compound & space group & system & functional & remark & result & measured \\
\hline
CsCu3Te3 & Pm-3n & - & r2SCAN & - & ΔH$_f$ -0.4 eV atom⁻¹ & - \\
Ga$_5$P$_3$Te$_3$ & Pc, No. 7 & - & HSE06 & - & calculated E$_g$ (direct) 0.79 eV; density 5.00 g/cm³; energy above the convex hull of competing phases 36 meV per atom & - \\
Ca2Cu3Ge5 & Ibam & - & r2SCAN & - & bulk elastic modulus 81 GPa & - \\
SrMg6Si2 & P4/mmm & (112) surface & r2SCAN & on (112), next to Mg, Si and Sr & r²SCAN co-adsorption energy of adjacent H$_2$ fragments -0.84 eV & - \\
ordered HgSe$_{0.75}$S$_{0.25}$ & P-4m2, No. 115 & - & r2SCAN+rVV10 & - & magnetic moment per atom 0.0 μB per atom & - \\
FeKPO$_4$ & P2$_1$/c, No. 14 & - & r2SCAN+U & - & volume 15 Å^3/atom & - \\
gadolinium aluminum oxide (Gd$_3$AlO$_6$) & Cmc2$_1$, No. 36 & - & r2SCAN & the magnetic order is undecided & largest atom-resolved magnetic moment 6.86 Bohr magnetons; μ_0M_s 0.00 T; energy of the lowest non-ferromagnetic order relative to the ferromagnetic state -4 meV per magnetic atom & - \\
Mg$_6$Se$_5$S & C2/m, No. 12 & - & r2SCAN & - & volume 20 Å^3/atom & - \\
lithium zirconium oxide (Li$_2$ZrO$_3$) & C2/c, No. 15 & - & r2SCAN+rVV10 & - & density 4.16 g/cm³; energy above the convex hull of competing phases 35 meV per atom; cohesive energy 5.91 eV atom⁻¹ & Li2ZrO3 (Cc): density 4.09 g/cm³ (directly measured, not X-ray density) \\
Lu-Fe-Co compound Lu$_3$Fe$_7$Co$_2$ & R-3m, No. 166 & - & r2SCAN & - & shear modulus G 69 GPa; E 174 GPa & - \\
zirconium niobium carbide (ZrNb$_2$C$_3$) & Immm, No. 71 & - & r2SCAN & - & magnetic moment per atom 0.0 μB per atom & - \\
gallium zirconium nitride (GaZr$_4$N$_3$) & P6$_3$/mmc, No. 194 & dilute Rh solute & r2SCAN & - & E$_{sol}$(Rh) -0.03 eV; enthalpy of solution of Rh at saturation 1.22 eV; change in supercell volume due to one Rh atom -1.0 Å3 & - \\
ordered MgTe$_{0.75}$S$_{0.25}$ & Pmm2, No. 25 & - & HSE06 & - & calculated bandgap energy 2.6 eV & - \\
LuTiTaO6 & P21/c & (131) surface & r2SCAN & - & ionization potential 7.0 eV & - \\
gallium silicide (GaSi) & F-43m, No. 216 & - & r2SCAN & - & magnetic moment per atom 0.0 μB per atom & - \\
ordered Hf$_{0.5}$Ti$_{0.5}$O$_2$(100) & Cmmm, No. 65 & - & r2SCAN & - & surface energy σ 1.2 J m⁻² & - \\
La$_3$SiBr$_3$(110) & I4$_1$32, No. 214 & - & r2SCAN & - & r2SCAN molecular adsorption energy of H$_2$ -0.21 eV & - \\
spinel Fe$_2$MnO$_4$ & - & - & HSE06 & - & calculated bandgap energy 1.6 eV & Fe2MnO4 (Fd-3m): optical gap 1.5 eV (nanostructure, 6 nm, diffuse reflectance) \\
AgCu2SbSe4 & I-4 & (102) surface & r2SCAN+rVV10 & - & surface energy σ 0.4 J m⁻² & - \\
magnesium rhodium antimonide (Mg$_3$Rh$_3$Sb) & R-3m, No. 166 & - & r2SCAN & - & bulk elastic modulus 120 GPa & - \\
SbSe$_2$ & C2/m, No. 12 & - & optB86b-vdW & - & density 5.73 g/cm³; energy above the convex hull of competing phases 0 meV per atom & - \\
chernovite-(Y) (YAsO$_4$) & - & (100) face & G0W0 from r2SCAN, with the vacuum from r2SCAN & - & electron affinity χ of the lowest-energy surface from G_0W_0 2.58 eV; G0W0 ionization potential of the most stable surface 9.76 eV & - \\
Ta-Ru compound TaRu$_7$ & P-6m2, No. 187 & dilute Au solute & PBEsol & - & E$_{sol}$(Au) 0.42 eV; enthalpy of solution of Au at saturation 0.42 eV; change in supercell volume due to one Au atom 2.6 Å3 & - \\
SrSe3 & P-421m & - & r2SCAN & - & ΔH$_f$ -1.1 eV atom⁻¹ & - \\